DFT results

AMSET without the carriers' screening of phonons (r²SCAN's bands fitted to HSE06's, with spin-orbit coupling) predicts that TlBiS4 (P4/nbm, #125) (temperature: 900, bands: hse06, carriers: electrons, doping: 19) has an AMSET-calculated electron mobility μ_e at 900 K of 14 cm2/V·s, an AMSET-calculated n-type mobility at 900 K along the axis with the second-highest mobility of 17 cm2/V·s, a Fröhlich scattering fraction for electrons in the impurity-free crystal at 900 K of 97 %, a polar optical phonon scattering rate of electrons in the pure crystal at 900 K of 275.0 per ps, an electron mobility at n = 10¹⁹ cm⁻³ and 900 K (AMSET) of 14 cm2/V·s and an electron conductivity σ_n at 900 K (10¹⁹ electrons/cm³, AMSET) of 29 S/cm. r2SCAN gives Pa3Tc2RhSn3 (C2/m) a calculated bandgap of 0.0 eV. r2SCAN predicts that CsK3O (P-3m1, #164) has a shear modulus of 2 GPa and a Young's modulus (Y) of 4 GPa. Boltzmann equation in r²SCAN predicts that ZnBe4Te5 (P3m1) (temperature: 300) has a Tr(κ_L)/3 (r2SCAN, T = 300 K) of 25.6 W/(m·K), a smallest eigenvalue of the κ_L tensor at 300 K (r2SCAN-BTE) of 13.96 W/(m·K), a max/min LTC anisotropy at 300 K (DFT-r2SCAN + BTE) of 2.25, an average frequency-normalised phonon linewidth at 300 K (Boltzmann transport, r2SCAN) of 0.45 % and a wave-like tunneling fraction of the lattice thermal conductivity at 300 K from the Boltzmann transport equation with r2SCAN of 0.32 %. r²SCAN+U predicts that spinel Ni2GeO4 has a calculated direct band gap of 2.82 eV. r2SCAN gives Al2SeO6 (P42/mnm, #136) a heat of formation of -2.1 eV per atom. r²SCAN+rVV10 predicts that GaSe (Pnnm) has a K_0 of 26 GPa. Experiment gives GaSe (P-6m2) a bulk modulus of 35.5 GPa (synchrotron X-ray diffraction in a diamond anvil cell). r2SCAN predicts that BaAg9 (P-31m) has a maximum phonon frequency ω_max at the Gamma point (no NAC) of 155 cm⁻¹, a min. optical phonon freq. of 14 cm⁻¹ and an in-phase vibration frequency of Ba and its periodic replicas of 57 cm⁻¹. r²SCAN+U, with HSE06's ε∞ gives NiWO(PO4)2 (Pnma, #62) a static dielectric constant κ of 9. HSE06 gives Sc2Si3O9 (P-1, #2) a calculated direct band gap of 6.65 eV. HSE06 gives BaCu2O4 (Cmmm, #65) a net spin moment of 0.0 μ_B/atom. TASK gives CaMg2N2 (P-3m1, #164) a calculated TASK lowest direct band gap minus fundamental band gap of 0.16 eV. vdW-DF3-opt2 predicts that Nb4C3Cl2 (P-3m1, #164) has a ρ_calc of 6.33 g/cm3 and a density of states at the Fermi level of 0.299 per eV per atom. r2SCAN predicts that Ti2Pt15Sn3 (R-3m, #166) has a net spin moment of 0.0 μ_B/atom. r2SCAN predicts that the LaCu2Ga8(116) surface (I4/mmm, #139) has an E_vac − E_F of 4.4 eV. Boltzmann equation in PET-MAD, on a structure that the potential relaxed and DFT didn't predicts that Cs2SrGeO4 (P21/c, #14) (temperature: 300) has a coherence (tunnelling) conductivity normalised to total κ_L at 300 K (BTE, MLIP force constants) of 34.39 %, a four-phonon scattering rate normalized to the total rate for heat-carrying phonons at 300 K (BTE with MLP force constants) of 10.7 %, a phonon mean free path at 50% cumulative lattice thermal conductivity at 300 K (BTE, machine-learning potential) of 10.1 nm, a BTE-calculated a-axis lattice thermal conductivity κ_L at T = 300 K using a machine learning potential (MLP) of 0.74 W/(m·K), a bb component of the lattice thermal conductivity tensor at 300 K (BTE with MLIP force constants) of 0.74 W/(m·K) and a κ_L along c at 300 K (MLIP-BTE) of 0.80 W/(m·K).